| Crystal | Space group | Case | Theory | Remark | Result | observed |
|---|---|---|---|---|---|---|
| Ta2Ni3Zn | P63/mmc | - | PBEsol | - | average DOS within approximately ±0.4 eV of the Fermi level 1.055 states/eV per atom; VRH shear modulus G 105.7 GPa; aggregate Young's modulus Y (VRH) 274.0 GPa; stiffness matrix element C11 381.9 GPa; stiffness matrix element C12 136.9 GPa; stiffness matrix element C13 141.2 GPa | - |
| MnFe3PtNi3 | Imm2 | (010) surface, 9.0 Å film | PBEsol | - | work function φ 4.73 eV | - |
| Co3Ga | Pm-3m | - | SCAN | - | magnetic moment 1.13 μ_B/atom | - |
| triclinic Pb₂CdS₂Se | P1 | - | PBEsol | doubtful: it relaxed to a cell whose proportions differ from the given one's by over 8% | mh* (harmonic average over directions) 0.331 m0; VRH shear modulus G 19.94 GPa; aggregate Young's modulus Y (VRH) 51.32 GPa; Poisson's ratio (Voigt–Reuss–Hill average) 0.287; longitudinal sound speed in the polycrystalline material 3.037 km s⁻¹ | - |
| tetragonal CrFe₂AlC | P4/mmm | Os_Fe, 1/12 substitution | HSE12 | - | average DOS within approximately ±0.4 eV of the Fermi level 0.214 states/eV per atom; spin polarization P close to the Fermi level -15.54 %; net spin magnetization integrated over the cell 41.83 Bohr magnetons; largest atomic spin magnetic moment 2.877 Bohr magnetons | - |
| trigonal Rh₃Zn₂Sb | P3̄m1 | (112̄0) facet, 4.3-Å-thick slab | r2SCAN+SOC | doubtful: it includes the strain energy of another functional's geometry | surface energy σ 1.40 J/m^2 | - |
| cubic Sr₂RuH₆ | Fm3̄m | (110) facet, 10.6-Å-thick slab | r2SCAN | - | IP 3.98 eV | - |
| hexagonal MnNi₃ | P6₃/mmc | Fe_Mn, 1/6 substitution | PBEsol | - | average DOS within approximately ±0.4 eV of the Fermi level 1.193 states/eV per atom; spin polarization P close to the Fermi level 7.32 %; net spin magnetization integrated over the cell 27.88 Bohr magnetons; largest atomic spin magnetic moment 3.018 Bohr magnetons | - |
| tetragonal Y₂RuIr₃Ga₄ | P4̄m2 | Ir_Ga (q = 0) (site 1 of 3), 30-atom cell, chemical potentials of the pure elements | PBEsol | - | E_f 1.65 eV | - |
| monoclinic MgTi₅Ni₆ | C2/m | Ta_Ti (site 2 of 3), 1/10 substitution | rVV10 | - | average DOS within approximately ±0.4 eV of the Fermi level 1.068 states/eV per atom | - |
| monoclinic Lu₂Si₂O₇ | P2₁/c | - | PBEsol | - | VRH shear modulus G 69.66 GPa; aggregate Young's modulus Y (VRH) 180.6 GPa; Poisson's ratio (Voigt–Reuss–Hill average) 0.296; longitudinal sound speed in the polycrystalline material 6.168 km s⁻¹; polycrystalline transverse sound velocity 3.319 km s⁻¹ | Lu2Si2O7 (C2/m): Young's modulus 178 GPa |
| rhombohedral In₄NAs₂Sb | R3m | Hᵢ (q = 0), 32-atom cell, chemical potentials of the pure elements | MACE-MPA-0 (machine-learned potential) | - | E_f -1.73 eV | - |
| hexagonal LiBa₂CuP₂ | P6̄m2 | - | LDA | doubtful: it includes the strain energy of another functional's geometry | formation energy from the elements -0.84 eV/atom | - |
| hexagonal SrCuBi | P6₃/mmc | Cd_Cu, 1/8 substitution | LDA | doubtful: it includes the strain energy of another functional's geometry | energy of substitution 0.38 eV | - |
| tetragonal Y₂Pt₂In | P4/mbm | (100) facet, 7.7-Å-thick slab | HSE06 | - | work function φ 3.27 eV | - |
| hexagonal Au₅Al | P6̄2m | - | PBEsol | - | cell volume per atom 16.6 Å^3/atom | - |